DFT results

Within SevenNet-l3i5 (machine-learned potential), MgCdSSe (space group No. 6) is found to have a V/N of 26.5 Å^3/atom.

Within MACE-MPA-0 (machine-learned potential), K3CrH6 (space group Fm-3m) is found to have a V/N of 15.1 Å^3/atom.

SrAuP (space group No. 194) was studied in PET-OMat-S (machine-learned potential), where its V/N equals 23.6 Å^3/atom.

Mn2PtAg (space group No. 22) was studied in SevenNet-l3i5 (machine-learned potential), where its V/N equals 15.3 Å^3/atom.

Within PET-OMAD-S (machine-learned potential), Mg3Ge2 (space group No. 127) is found to have a V/N of 19.8 Å^3/atom.

Within DFT (r2SCAN), V4Mo5 (space group No. 12) is found to have a V/N of 14.5 Å^3/atom.

Within SevenNet-l3i5+D3(BJ) (machine-learned potential), In6Ga4As5P3Sb2 (space group No. 8) is found to have a V/N of 26.4 Å^3/atom.

Within DFT (r2SCAN), YAuCuSi2 (space group I-4m2) is found to have a V/N of 16.9 Å^3/atom.

Ca6SiGeN6 (space group R3) was studied in DFT-LDA, where its V/N equals 15.0 Å^3/atom.

Within r²SCAN+SOC, HfCuZn (space group P-6m2) is found to have a V/N of 15.7 Å^3/atom.

Li2H6PtO6 (space group No. 147) was studied in r²SCAN+D3(BJ), where its V/N equals 7.1 Å^3/atom.

In3Au2P5 (space group C2/m) was studied in MACE-MPA-0 (machine-learned potential), where its V/N equals 19.8 Å^3/atom.

Within TM, half-Heusler MnIrSn is found to have a V/N of 18.8 Å^3/atom. Experiment gives it a volume of 19.69 Å³/atom (diffraction).

EuGe2-type BaSi2 was studied in DFT (PBEsol), where its V/N equals 24.6 Å^3/atom. Measurements on it find a volume of 25.20 Å³/atom (diffraction).

Within DFT (PBEsol), A15 Nb3Te is found to have a V/N of 17.8 Å^3/atom.

Ba4Mo2SO7 (space group No. 12) was studied in PET-MAD-S 1.6 (machine-learned potential), where its V/N equals 16.8 Å^3/atom.

AgScCdAl (space group No. 47) was studied in DFT (r2SCAN), where its V/N equals 19.2 Å^3/atom.

Within HISS, Ta2Mo (space group No. 123) is found to have a V/N of 17.0 Å^3/atom.

Within DFT (r2SCAN), Ta2MoOs (space group No. 225) is found to have a V/N of 16.3 Å^3/atom.

HfPdAgIn (space group No. 216) was studied in DFT (PBEsol), where its V/N equals 17.8 Å^3/atom.

Within DFT (r2SCAN), Cu12Al3Sn (space group P-6m2) is found to have a V/N of 12.6 Å^3/atom.

Within hybrid DFT (HSE06), CuFeCoGe2 (space group No. 51) is found to have a V/N of 12.4 Å^3/atom.

Within DFT (PBEsol), Y2CoGa2 (space group No. 12) is found to have a V/N of 19.6 Å^3/atom.

Within PET-OMat-S (machine-learned potential), CdO (space group No. 225) is found to have a V/N of 13.7 Å^3/atom. In experiments on it, the volume is 12.94 Å³/atom (diffraction).